Simulation summary

When Mg6MnAs2 in P-62m (P-62m order with 42% unlike pairs) is calculated with HSE06 hybrid DFT (remark: not the ground state), the average DOS within approximately ±0.4 eV of the Fermi level is 0.221 states/eV per atom, the spin polarization ratio near the Fermi energy is -4.00 % and the maximum site-projected spin moment is 4.238 Bohr magnetons.

When Rh7Au in Fm-3m is calculated with DFT (PBEsol), the theoretical energy gap is 0.00 eV.

We ran r2SCAN meta-GGA on MoCo7 in P-6m2 (remark: doubtful) and found that its volume is 11.1 Å3/atom.

We ran r2SCAN meta-GGA on Cs2KHSe2O8 in C2/m and found that its formation energy is -1.38 eV atom⁻¹.

We ran HSE06 hybrid DFT on CaSr3Pd in I4mm (in the BaSr3Pd lattice) and found that its average DOS within approximately ±0.2 eV of the Fermi level is 0.697 states/eV per atom.

We ran HSE06 hybrid DFT on Mg2TeSO8 in P-4m2 and found that its theoretical minimum direct energy gap is 5.193 eV.

We ran rVV10 on ZrTi2SnS8 in P3m1 and found that its volume is 21.8 Å3/atom.

We ran HSE06 hybrid DFT on spinel Ni2GeO4 (-3% [110] uniaxial strain) and found that its volume is 9.8 Å3/atom.

When Li2MgSiS4 in I-4 (-2% biaxial strain in the (001) plane) is calculated with r2SCAN meta-GGA, the CBM effective mass is 0.49 m0.

We ran r2SCAN meta-GGA on Ca3Cu2O5 in Immm (ε_biax = +0.5% in the (010) plane) and found that its volume is 12.3 Å3/atom.

We ran r2SCAN meta-GGA on TiOsFeAl in F-43m (+3.6% biaxial strain in the (001) plane) (remark: doubtful) and found that its theoretical energy gap is 0.00 eV.

We ran r2SCAN meta-GGA on USn in R-3m (+0.8% [0001] uniaxial strain) and found that its magnetic moment is 1.18 μB/atom.

We ran r2SCAN+D3(BJ) on MoSeTe in P1 and found that its average DOS within approximately ±0.4 eV of the Fermi level is 0.273 states/eV per atom.

We ran DFT (PBEsol) on CuRuTi2 in P4/mmm and found that its volume is 14.0 Å3/atom.

We ran PET-OMat-S (machine-learned potential) on Mn2Rh3As in P-3m1 and found that its lowest q = 0 optical phonon frequency ν_opt (minus sign if imaginary) is 103.0 cm⁻¹.

We ran mBJ on Cd2GeSiN4 in I-42m (+3% biaxial strain in the (001) plane, other dimensions held) and found that its hole effective mass (harmonic mean over directions) is 1.924 m0.

We ran SevenNet-l3i5 (machine-learned potential) on FePt6Ag in P4/mmm and found that its B_0 is 214 GPa.

When Ba2CuO2F in R-3m is calculated with HSE06 hybrid DFT, the unit-cell parameter a is 4.180 Å, the lattice constant c is 25.98 Å, the ρ is 4.931 g/cm3 and the mean nearest-neighbor separation is 2.243 Å.

We ran N12 on Ba2ZrGeO6 in P4/mmm (P4/mmm order with 67% unlike pairs) and found that its energy difference ΔE with respect to the Fm-3m ordered configuration is 28.21 meV atom⁻¹.

When Fe2PtCoNi4 in P4/mmm is calculated with HISS, the theoretical energy gap is 0.00 eV.

When Ta2VFe3 in R-3m ((0001) in-plane biaxial strain of +4.5%, no out-of-plane cell relaxation) is calculated with DFT-LDA, the average DOS within approximately ±0.2 eV of the Fermi level is 1.431 states/eV per atom and the maximum site-projected spin moment is 0.000 Bohr magnetons.

We ran SevenNet-l3i5 (machine-learned potential) on MgSb2 in Cmce and found that its volume is 28.8 Å3/atom.

We ran DFT-LDA on Mn4C2PSe in P-6m2 and found that its magnetic moment is 1.12 μB/atom.

Experimentally, USb2 (P4/nmm) has a volume of 26.59 Å³/atom (diffraction). We ran DFT (PBEsol) on USb2 in P4/nmm and found that its volume is 25.7 Å3/atom.